SnInAg (F-43m) by PBE+D3(BJ) → mean atomic volume 26 A^3/atom
γ-TiAl (P4/mmm) by EAM (force field) → mean atomic volume 17 A^3/atom
ordered Sn0.5Si0.5O2 (P-3m1) by SevenNet-0 (machine-learned potential) → mean atomic volume 22 A^3/atom
ordered Mg0.2Zn0.8O (R3m), -1.5% biaxial strain in the (0001) plane by DFT (LDA) → mean atomic volume 11 A^3/atom
beta-Ge3N4 (P63/m), started as P63 by PET-OMat-S (machine-learned potential) → mean atomic volume 13 A^3/atom
GeSi2N4 (Pm), -0.75% biaxial strain in the (010) plane by PET-OMAD-S (machine-learned potential) → mean atomic volume 11 A^3/atom
Ga2SbCl (P-6m2), at 0.5 GPa by DFT (LDA) → mean atomic volume 25 A^3/atom
antiferrodistortive TiSrO3 by DFT-PBEsol → mean atomic volume 12 A^3/atom; vs measured: volume 11.84 Å³/atom (diffraction)